Calculated properties

r2SCAN+rVV10 run on Rb6Si2OS6 (P21/c, monoclinic) finished: electrons per atom (filled shells, S 3p) = 5.0, band centre from the valence band top (filled shells, S 3p) = -1.11 eV
r2SCAN run on Cu4Pd4Fe (I4/mmm, tetragonal) finished: interband ε2 (0.5 eV) = 49, interband ε2 (0.75 eV) = 33, interband ε2 (1 eV) = 33, interband ε2 (1.25 eV) = 34, interband ε2 (1.5 eV) = 32, interband ε2 (2 eV) = 22
r2SCAN run on Au7Zn5 (C2/m) finished: nearest neighbours (Au–Zn) = 2.62 Å
r2SCAN run on In5RhCe (P4/mmm, tetragonal) finished: log moment slope with log volume = 0.65, hydrostatic bulk modulus = 73.6 GPa; vs observed: bulk modulus 78.4 GPa (tetragonal HoCoGa5 type, powder, 295 K, high-pressure x-ray diffraction)
r2SCAN run on Ca2Co2P2N (C2/m) finished: net magnetic moment = 0.24 μB/atom
r2SCAN+rVV10 run on BaIn2P2 (P21/m) finished: gap slope with pressure = 38.3 meV/GPa, theoretical gap slope with log volume = -1.72 eV, theoretical least direct gap slope with log volume = -2.25 eV, hydrostatic bulk modulus = 45.0 GPa
r2SCAN+rVV10 run on Ag3Nd2CsTe5 (Cmcm, orthorhombic) finished: electron density of states mass = 0.63 m_e, effective density of conduction states at 300 K = 1.3e+19 per cm³, distance to the next conduction band = 0.00 eV, hole mass = 0.39 m_e, hole density of states mass = 0.49 m_e, effective density of valence states at 300 K = 8.5e+18 per cm³
r2SCAN run on LaMg5Ir2 (Immm) finished: states at Fermi level with spin-orbit coupling = 0.40 per eV per atom, cohesive energy with spin-orbit coupling = 3.55 eV/atom
r2SCAN+rVV10 run on CeTlNa2Se4 (P2/m, monoclinic) finished: sizes of spin moments (with spin-orbit coupling, Ce) = 0.75 μB, net spin moment (with spin-orbit coupling) = 0.73 μB per formula unit
r2SCAN run on Zn6AuNi5 (Cmmm, orthorhombic) finished: wavelength (dip in reflectance) = 410 nm, reflectance (dip in reflectance) = 36 %
HSE06 run on RhSeCl (P3m1) finished: theoretical band gap = 2.24 eV; vs observed: RhSeCl (P63mc): band gap 1.4 eV (powder, 295 K, transmission EELS onset)
r2SCAN+rVV10 run on C14H12CuN4O4 (P21/c, monoclinic) finished: shear modulus = 9.2 GPa, Young's modulus = 24.0 GPa, Poisson ratio = 0.30, density = 1.82 g/cm³, hydrostatic bulk modulus = 15.6 GPa, universal anisotropy index = 10
r2SCAN+rVV10 run on Al4La5Br4 (I4/mcm, tetragonal) finished: electrons per atom (filled shells, La 5d) = 2.1, band centre from the Fermi level (filled shells, La 5d) = -2.38 eV, electrons per atom (filled shells, La 4f) = 0.1, band centre from the Fermi level (filled shells, La 4f) = -2.09 eV, electrons per atom (filled shells, Al 3p) = 2.1, band centre from the Fermi level (filled shells, Al 3p) = -2.23 eV
r2SCAN run on CuMgSi (Imm2, orthorhombic) finished: field gradient Vzz (Cu) = 4.71 ×10²¹ V/m², field gradient's asymmetry (Cu) = 0.02, quadrupole coupling size (Cu) = 25.1 MHz, highest NQR line (Cu) = 12.5 MHz, field gradient Vzz (Si) = 3.72 ×10²¹ V/m², field gradient's asymmetry (Si) = 0.03
r2SCAN run on Pt3MnSb8 (R-3, rhombohedral) finished: shear modulus = 55.2 GPa, Young's modulus = 139 GPa, Poisson ratio = 0.26, density = 9.62 g/cm³, hydrostatic bulk modulus = 96.5 GPa, universal anisotropy index = 0.36
r2SCAN run on Sn5Fe3Y2 (C2/m, monoclinic), tin-119 Mössbauer spectra finished: mean isomer shift against CaSnO3 or SnO2 = 1.87 mm/s